| Crystal | Symmetry | Case | Theory | Remark | Result | measured |
|---|---|---|---|---|---|---|
| V2Ag3F14 | P-1, No. 2 | - | r2SCAN+U | the magnetic order is undecided | largest site-resolved magnetic moment 0.41 μ_B; μ_0M_s 0.04 T; E(lowest non-FM order) − E(FM) 0.0 meV per magnetic atom | - |
| VLiO3 | P2_1/m, No. 11 | NSP calculation | DFT (r2SCAN) | - | formation energy -2.45 eV per atom | - |
| Nb6SiB | Amm2, No. 38 | - | DFT (r2SCAN) | - | magnetic moment 0.00 μB per atom | - |
| AlLiS2 | P3_221, No. 154 | - | DFT (r2SCAN) | - | mass per unit volume 2.10 g/cc; cohesive energy Ec 4.15 eV per atom | - |
| GaCoMn2 | P4_122, No. 91 | - | DFT (r2SCAN) | - | largest site-resolved magnetic moment 3.51 μ_B; μ_0M_s 0.00 T; absolute DOS spin polarization at EF 0.0 %; E(lowest non-FM order) − E(FM) -122 meV per magnetic atom | GaCoMn2 (F-43m): saturation moment per atom 0.5125 μB (polycrystal, 5 K, SQUID VSM magnetisation) |
| NbSBr | F-43m, No. 216 | - | r2SCAN+rVV10 | - | formation energy -1.25 eV per atom | - |
| ErCo2B2 | I4/mmm | - | DFT (PBE) | - | atomic volume 11.5 A^3/atom | - |
| Ta2Hf2O9 | P1, No. 1 | - | hybrid DFT (HSE06) | - | atomic volume 10.3 A^3/atom | - |